Compound & Symmetry & System & Theory & Remark & Result & observed \\
\hline
Ta₅Si & No. 65 & - & PET-OMat-S (machine-learned potential) & - & V/N 17.4 A^3/atom & - \\
Zr₅Ti₄Ir₄(101) slab & No. 87 & film thickness 11.9 Å & DFT-HSE06 & doubtful: it includes the strain energy of another functional's geometry & surface energy 2.10 J m⁻² & - \\
Mg₂Pd₄In₃ & No. 164 & - & SevenNet-0 (machine-learned potential) & - & softest optical mode frequency at q = 0 (negative if unstable) 32.78 cm⁻¹ & - \\
Sc₂Fe₃Al(101̄0) slab & No. 194 & film thickness 4.3 Å & DFT-HSE06 & - & net spin moment 0.94 μ_B/atom & - \\
IrRh₂Co₄Ni & No. 139 & - & MACE-MPA-0 (machine-learned potential) & - & Debye temperature ΘD from the average sound velocity 475.4 K & - \\
TiCoAl & I4mm & Nb substituting for Ti, 1 in 9 & DFT (LDA) & - & DOS near EF (about ±0.4 eV) 0.954 states/eV per atom & - \\
SrMg6La5 & Immm & (001) surface, 8.4 Å film & DFT-r2SCAN & - & calculated band gap Eg 0.00 eV & - \\
Se & Pm-3m & Br substituting for Se, 1 in 32 & DFT-PBEsol & - & substitution energy E_sub -0.02 eV & - \\
HfTaNb & No. 156 & Ti-for-Nb substitution, 1 out of 9 & MS1 & - & DOS near EF (about ±0.4 eV) 1.225 states/eV per atom & - \\
Hg₃Te₂S & No. 5 & - & DFT-r2SCAN & doubtful: it includes the strain energy of another functional's geometry & formation energy -0.14 eV atom⁻¹ & - \\
La₂AlSi & No. 26 & Pb-for-Si substitution, 1 out of 8 & HSEsol & - & DOS near EF (about ±0.4 eV) 0.708 states/eV per atom & - \\
K2SrTa2O7 & I4/mmm & - & M06-SX & - & calculated largest spacing between adjacent energy levels near the Fermi level 4.139 eV; calculated energy gap between occupied and unoccupied states 4.139 eV & band gap = 3.8 eV (powder, diffuse reflectance) \\